Simulation summary

body-centered cubic Na (110) on a cubic TiPtSn (110) substrate / r2SCAN+rVV10 with HSE06 band edges (remark: this method failed a lab check: a barrier's change between two metals on one substrate) / ΦBn: 0.892 eV / ΦBp: 0.314 eV
film of fcc Cu (100) on orthorhombic perovskite BaTiO3 (100) / r2SCAN+rVV10 / closest atomic contact across the interface: 2.03 Å / potential step due to the interface dipole: 0.399 eV
trigonal CaMg2Bi2 (0001) deposited on cubic InP (111)B, coincidence cell 2 / r2SCAN+rVV10 with HSE06 band edges / valence band offset Ev(CaMg2Bi2) − Ev(InP): 0.685 eV / conduction band offset Ec(CaMg2Bi2) − Ec(InP): -0.127 eV
Pd (100)/monolayer MoS2 / r2SCAN+rVV10 with HSE06 band edges (remark: this method failed a lab check: a barrier's change between two contacts, against spectra) / ΦBn: 0.952 eV / ΦBp: 1.13 eV
film of monoclinic Y2MoO6 (010) on cubic BP (110) / r2SCAN+rVV10 / work of interfacial separation: 1.90 J/m² / closest atomic contact across the interface: 1.42 Å / potential step due to the interface dipole: -0.907 eV
TiS3 (P2_1/m) / r2SCAN+rVV10 / average volume per atom: 18.6 Å3/atom; vs measured: volume = 18.12 Å³/atom (293 K, diffraction)
Dy in contact with SiGe (110) / r2SCAN / interface energy: -1.94 J/m²
film of cuprite Cu2O (110) on orthorhombic Zn2SnO4 (010) [spinel (110)] / r2SCAN+rVV10 / work of interfacial separation: 1.50 J/m² / closest atomic contact across the interface: 1.97 Å / potential step due to the interface dipole: -0.575 eV
orthorhombic Sr2Ta2O7 (010) deposited on cubic Si (110), coincidence cell 2 / r2SCAN+rVV10 with HSE06 band edges / valence band offset Ev(Sr2Ta2O7) − Ev(Si): -3.68 eV / conduction band offset Ec(Sr2Ta2O7) − Ec(Si): -0.437 eV
rhombohedral MgPdF6 (01-12) deposited on cubic HfO2 (110) / r2SCAN+rVV10 with HSE06 band edges / valence band offset Ev(MgPdF6) − Ev(HfO2): -2.76 eV / conduction band offset Ec(MgPdF6) − Ec(HfO2): -3.96 eV
monoclinic HfZrO4 (10-2) [ferroelectric hafnia (210)] deposited on orthorhombic Si2N2O (100), coincidence cell 3 / r2SCAN+rVV10 with HSE06 band edges / valence band offset Ev(HfZrO4) − Ev(Si2N2O): -0.725 eV / conduction band offset Ec(HfZrO4) − Ec(Si2N2O): -1.66 eV
P-3m1 MgCl2(0001) on R-3m Ca2Pt3O8(0001) / r2SCAN+rVV10 with HSE06 band edges / valence band offset Ev(MgCl2) − Ev(Ca2Pt3O8): -4.73 eV / conduction band offset Ec(MgCl2) − Ec(Ca2Pt3O8): -0.690 eV
Fm-3m Pd(111) on Im-3m Ta(110) / r2SCAN+rVV10 / work of interfacial separation: 5.53 J/m² / closest atomic contact across the interface: 2.46 Å / contact potential difference V_CPD: 0.408 eV
Cu2SrO2(100) slab (I4_1/amd) / r2SCAN (remark: may be polar) / surface energy per unit area: 0.96 J/m²
2D heterostructure LaOCl/PtS2 / r2SCAN+rVV10 with HSE06 band edges (remark: this method failed a lab check: barrier for holes) / valence band offset Ev(PtS2) − Ev(LaOCl): 1.16 eV
cubic InP (110) deposited on cubic LaAlO3 (110) / r2SCAN+rVV10 with HSE06 band edges / valence band offset Ev(InP) − Ev(LaAlO3): 2.60 eV / conduction band offset Ec(InP) − Ec(LaAlO3): -0.888 eV
film of face-centered cubic Au (111) on rhombohedral ZnTiO3 (0001) / r2SCAN+rVV10 / closest atomic contact across the interface: 2.73 Å / potential step due to the interface dipole: 0.161 eV
NiY4Ge8 (Pmm2) / r2SCAN+rVV10 / interfacial adhesion work W_adh with Al(111) at the r²SCAN+rVV10 level: 1.75 J/m² / r2SCAN+rVV10 wetting ratio with Al(111): 0.798
tetragonal InGaAs2 (112) [zincblende (110)] deposited on orthorhombic LaYO3 (001), coincidence cell 4 / r2SCAN+rVV10 with HSE06 band edges / valence band offset Ev(InGaAs2) − Ev(LaYO3): 2.32 eV / conduction band offset Ec(InGaAs2) − Ec(LaYO3): -3.48 eV
cubic TiRu (100) on a cubic RuSe2 (100) substrate / r2SCAN+rVV10 with HSE06 band edges (remark: this method failed a lab check: a barrier's change between two metals on one substrate) / ΦBn: -0.114 eV / ΦBp: 1.34 eV
2D heterostructure SnS2/BiOI / HSE06 with r2SCAN's spin-orbit shift / computed energy gap of BiOI: 2.01 eV / computed energy gap of SnS2: 2.46 eV
SiO2 (100) [P4_12_12] deposited on tetragonal InGaP2 (100) [zincblende (110)] / r2SCAN+rVV10 with HSE06 band edges / valence band offset Ev(SiO2) − Ev(InGaP2): -3.19 eV / conduction band offset Ec(SiO2) − Ec(InGaP2): 2.58 eV
I-42d CuGaSe2(110) on Pnma YF3(010) / r2SCAN+rVV10 with HSE06 band edges / valence band offset Ev(CuGaSe2) − Ev(YF3): 5.68 eV / conduction band offset Ec(CuGaSe2) − Ec(YF3): -3.27 eV
Fm-3m Cu(110) on P21/c LaTaO4(001) / r2SCAN+rVV10 with HSE06 band edges (remark: this method failed a lab check: a barrier's change between two metals on one substrate) / ΦBn: 1.09 eV / ΦBp: 3.91 eV
Ir in contact with Si (111) / r2SCAN / interface energy: -2.45 J/m²
Fm-3m CaTe(100) on F-43m ScPtSb(100) / r2SCAN+rVV10 with HSE06 band edges / valence band offset Ev(CaTe) − Ev(ScPtSb): -1.77 eV / conduction band offset Ec(CaTe) − Ec(ScPtSb): -0.526 eV
Hf3Ta2Ge3 (P63/mcm) / r2SCAN+rVV10 / formation energy from the elements: -0.69 eV atom⁻¹
R-3 YI3(0001) on Fm-3m GeTe(111) / r2SCAN+rVV10 with HSE06 band edges / valence band offset Ev(YI3) − Ev(GeTe): -2.51 eV / conduction band offset Ec(YI3) − Ec(GeTe): 0.584 eV
CrVSi4 (P2) / r2SCAN / mass of Al taken up in step 1 relative to initial sample mass: 37.6 %
P6/mmm YCu5(10-10) on Fm-3m NbN(100) / r2SCAN+rVV10 / work of interfacial separation: 2.38 J/m² / closest atomic contact across the interface: 2.02 Å / contact potential difference V_CPD: 0.367 eV
R-3m Bi(01-12) on Fddd RuGa2(010), fit 2 / r2SCAN+rVV10 with HSE06 band edges (remark: this method failed a lab check: a barrier's change between two metals on one substrate) / ΦBn: 0.684 eV / ΦBp: -0.0943 eV
film of bct In (001) on monoclinic Cu2GeS3 (010) / r2SCAN+rVV10 (remark: this method failed a lab check: work of separation) / work of interfacial separation: 0.857 J/m²